DFT results

DFT (r2SCAN) gives orthorhombic Li₂PdSe₂ in No. 71 a V/N of 19.1 Å3/atom. r2SCAN+U gives cubic KNiCl₃ in No. 221 a V/N of 22.5 Å3/atom. In the lab, KNiCl3 (P63cm) shows a volume of 23.80 Å³/atom (diffraction).